First-principles data

Formula	Space group	Case	Theory	Calculated bandgap energy [eV]	lab value
(11-20)-oriented CSi9 surface	R3m	t_film = 3.7 Å	DFT (r2SCAN)	0.77	-
orthorhombic LaScO3	Pnma	(100) surface, 11.5 Å film	DFT (PBE)	3.72	bulk LaScO3 (Pnma): band gap = 6.0 eV (onset of optical conductivity)
SeSnTe	P3m1	-	PBEsol+D3(BJ)	0.00	-
C3PbSi3Sn	R3m	-	rev-vdW-DF2	0.00	-
GeHfV	-	(001) film, ≈7-Å-thick layer with the outermost Ge substituted by Pb, indices in the ordered crystal's lattice basis	MS2	0.00	-
(1 0 0)-oriented matlockite-type BaClF surface	P4/nmm	t_film = 6.5 Å	DFT (r2SCAN)	5.34	-
AlInO4Zn	R3m	-	DFT (PBEsol)	1.78	-
Br2GaNiS2	Pmm2	-	hybrid DFT (HSE06)	0.00	-